Computed values

1. Y-Ru-Rh-Ga compound Y₂RuRhGa₂ (No. 31): DFT-PBE net magnetic moment μ 0.00 μB per atom
2. NaCaAs (P4/nmm): DFT-PBE ρ 2.50 g/cc, energy relative to competing phases 104 meV/atom, cohesive energy per atom 2.75 eV atom⁻¹
3. Li6Al3As (P-3m1): DFT-PBE E_form -0.37 eV atom⁻¹
4. elpasolite ScKCs₂Cl₆ (No. 225): GW (G₀W₀@r²SCAN) calculated bandgap energy 7.69 eV
5. scandium titanium carbide (Sc₅Ti₃C₂) (No. 164): DFT-PBE ρ 3.62 g/cc, energy relative to competing phases 38 meV/atom, cohesive energy per atom 5.56 eV atom⁻¹, DOS(E_F) 0.99 per eV per atom
6. sodium iron chloride (NaFeCl₄) (No. 19): r²SCAN+U+rVV10 ρ 2.44 g/cc, energy relative to competing phases 12 meV/atom
7. K2MnWO5 (P4mm): r²SCAN+U E_form -2.10 eV atom⁻¹
8. Cs2NiI4 (Cmcm): r²SCAN+rVV10 net magnetic moment μ 0.00 μB per atom
9. potassium palladium chromium fluoride (KPdCrF₆) (No. 166), transition: Néel: PBE force theorem Curie–Weiss temperature from the magnetic force theorem -156 K, spin-wave bandwidth (magnetic force theorem) 464 meV, force-theorem magnon velocity 35.4 km s⁻¹
10. Y2Rh6B (Fm-3m): DFT-PBE ρ 9.65 g/cc, energy relative to competing phases -25 meV/atom, cohesive energy per atom 6.15 eV atom⁻¹, DOS(E_F) 0.70 per eV per atom
11. thallium bismuth selenide (TlBiSe₂) (No. 166): DFT-PBE net magnetic moment μ 0.00 μB per atom
12. barium tantalum molybdenum oxide (Ba₂TaMoO₆) (No. 225), pH: 7: a Pourbaix diagram (r²SCAN, with tabulated energies of ions and oxides) ΔG_pbx (pH 7, 1.23 V) 0.48 eV atom⁻¹, mole fraction of constituent elements other than O and H leached or evolved as gas at 1.23 V, pH 7 73 %, volume ratio of oxygen-containing solid products to the parent phase at pH 7 and 1.23 V 0.4
13. lithium hafnium nitride (Li₂HfN₂) (No. 164): DFT-r2SCAN shear elastic modulus 128.7 GPa, Young modulus 298 GPa
14. H₄OPCl₃ (No. 1): r²SCAN+D4 volume per atom 17.6 Å³ per atom
15. Rb2Te3 (Pnma): r²SCAN+rVV10 ρ 4.60 g/cc, energy relative to competing phases -22 meV/atom, cohesive energy per atom 2.71 eV atom⁻¹
16. yttrium manganese silicide (Y₃Mn₂Si₃) (No. 63): DFT-r2SCAN volume per atom 19.8 Å³ per atom
17. thallium silver mercury oxide (TlAgHgO₂) (No. 15), NM calculation: r²SCAN+rVV10 calculated bandgap energy 1.46 eV
18. HfAuAl (P63mc): DFT-r2SCAN ρ 12.13 g/cc, cohesive energy per atom 5.08 eV atom⁻¹, DOS(E_F) 0.22 per eV per atom
19. YAsO₄ (No. 125): DFT-r2SCAN calculated bandgap energy 4.17 eV
20. potassium telluride (K₂Te₃) (No. 59): r²SCAN+rVV10 calculated bandgap energy 0.81 eV
21. copper aluminum telluride (CuAlTe₂) (No. 122): an optimally tuned hybrid (PBE-based) tuned short-range Fock exchange fraction α 25.7 %, spread of the Wannier function used for tuning 5.26 Å²
22. lithium calcium fluoride (LiCaF₃) (No. 62), start: r²SCAN: G₀W₀@r²SCAN min. E_g^dir (G0W0, r2SCAN start) 12.76 eV, lowest direct bandgap relative to the fundamental bandgap (one-shot GW from r2SCAN) 0.00 eV
23. Re-Os-Pd compound Re₅Os₃Pd₄ (No. 160): DFT-r2SCAN volume per atom 14.6 Å³ per atom
24. rubidium potassium yttrium bromide (Rb₂KYBr₆) (No. 84): r²SCAN+rVV10 calculated smallest valence-to-conduction band separation at the same k-point 4.71 eV